MgAl2O4 spinel [Fd-3m], on the r2SCAN structure by G0W0@PBE -> theoretical VBM–CBM gap 8.3 eV
cubic dysprosium sesquioxide, on the r2SCAN structure by G0W0@r2SCAN (remark: 4f levels left out) -> theoretical VBM–CBM gap 6.1 eV; vs expt.: band gap = 4.9 eV (optical edge)
thallium vanadium sulfide [I4̄3m, No. 217] by r2SCANh -> theoretical VBM–CBM gap 2.8 eV; vs expt.: band gap = 1.76 eV (cubic, photoconductivity)
ilmenite (iron titanium trioxide) by r2SCANh -> theoretical VBM–CBM gap 1.7 eV
Ba2 Cu3 Na1 S5 [C2/m, No. 12], on the r2SCAN structure by CAM-B3LYP -> theoretical VBM–CBM gap 4.4 eV
Ba1 La2 O5 Zn1 [I4/mcm, No. 140] by HSEsol -> theoretical VBM–CBM gap 4.5 eV; vs expt.: optical gap = 4.7 eV (roughly, from a Tauc plot for an indirect gap, at an unstated temperature, by diffuse reflectance, on a powder)
blythite (Mn₅Si₃O₁₂) by r2SCAN+rVV10 -> theoretical VBM–CBM gap 1.0 eV
cesium sulphate [Pnma, No. 62] by GGA-PBEsol -> theoretical VBM–CBM gap 5.3 eV
KAsSe2 [Cc], on the r2SCAN+rVV10 structure by mBJ -> theoretical VBM–CBM gap 2.1 eV
lithium trivanadate [P2₁/m, No. 11] by B3LYP -> theoretical VBM–CBM gap 3.2 eV
Ba1 S2 Sn1 [P2₁/c, No. 14] by r2SCAN0 -> theoretical VBM–CBM gap 3.2 eV; vs expt.: band gap = 2.4 eV (monoclinic)
dipotassium peroxide [Cmce, No. 64] by HSEsol -> theoretical VBM–CBM gap 4.1 eV
In2 Li2 Se6 Si1 [Cc, No. 9] by HSE -> theoretical VBM–CBM gap 2.5 eV; vs expt.: optical gap = 2.54 eV (at an unstated temperature)
Cl1 O3 Pb1 V1 [Pnma, No. 62], on the r2SCAN+rVV10 structure by LC-ωPBE -> theoretical VBM–CBM gap 8.3 eV; vs expt.: band gap = 2.25 eV (powder, diffuse reflectance)
Cd1 Ge2 Na2 Se6 [Cc, No. 9], on the r2SCAN+rVV10 structure by GLLB-SC -> theoretical VBM–CBM gap 2.8 eV
Br1 In1 Sb2 Se4 [C2/m, No. 12] by PBE0 -> theoretical VBM–CBM gap 2.3 eV; vs expt.: band gap = 1.35 eV (UV-vis diffuse reflectance)
niobium(V) bromide [P1̄, No. 2], on the r2SCAN+rVV10 structure by QSGW -> theoretical VBM–CBM gap 3.6 eV; vs expt.: NbBr5 (phase not stated): band gap = 2.0 eV
CsVO3 [Pbcm], on the r2SCAN structure by r2SCAN0 -> theoretical VBM–CBM gap 5.8 eV; vs expt.: optical gap = 3.4 eV (approximate absorption edge)
O8 Te3 Zr1 [Ia3̄, No. 206] by r2SCANh -> theoretical VBM–CBM gap 5.0 eV
Cu1 Rb1 Se3 Zr1 [Cmcm, No. 63] by vdW-DF-cx -> theoretical VBM–CBM gap 0.2 eV; vs expt.: band gap = 0.95 eV (diffuse reflectance)
Cs1 Se3 Y1 Zn1 [Cmcm, No. 63], on the r2SCAN+rVV10 structure by HSE -> theoretical VBM–CBM gap 3.1 eV; vs expt.: band gap = 2.29 eV ((001) face, optical)
Cu3SbSe4 [I-42m], on the r2SCAN structure by LAK -> theoretical VBM–CBM gap 0.0 eV; vs expt.: band gap = 0.31 eV (300 K, reported gaps scatter widely, probably defects, absorption)
brucite MDH [P3̄m1, No. 164] by r2SCAN0 -> theoretical VBM–CBM gap 7.6 eV
spinel Tm₂CdS₄, on the r2SCAN structure by G0W0@r2SCAN (remark: 4f levels left out) -> theoretical VBM–CBM gap 2.8 eV; vs expt.: optical gap = 2.4 eV (spinel, approximate, optical absorption)
Ba3 O9 Sb2 Zn1 [P6₃/mmc, No. 194] by GGA-PBEsol -> theoretical VBM–CBM gap 2.3 eV
Ga3 Ge2 Nd3 O10 S3 [P6̄2c, No. 190] by r2SCAN+D4 (remark: 4f levels left out) -> theoretical VBM–CBM gap 3.8 eV
Ag2 I4 Mo1 O14 [C2/c, No. 15] by r2SCAN+rVV10 -> theoretical VBM–CBM gap 2.1 eV
dirubidium carbonate [P2₁/c, No. 14] by r2SCAN0 -> theoretical VBM–CBM gap 6.3 eV
orthorhombic silicon(IV) selenide, on the r2SCAN+rVV10 structure by HSE06 with spin-orbit coupling -> theoretical VBM–CBM gap 2.6 eV; vs expt.: SiSe2 (phase not stated): band gap = 2.4 eV
NaV2O4 [C2/c] by vdW-DF3-opt2 -> theoretical VBM–CBM gap 0.2 eV
c-trizirconium tetranitride, on the r2SCAN structure by LC-ωPBE -> theoretical VBM–CBM gap 6.3 eV; vs expt.: band gap = 1.6 eV (cubic Th3P4 type, direct; spectroscopy combined with theory, soft X-ray spectroscopy)
scheelite-type sodium metaperiodate by r2SCAN+rVV10, corrected for spin-orbit coupling -> theoretical VBM–CBM gap 2.6 eV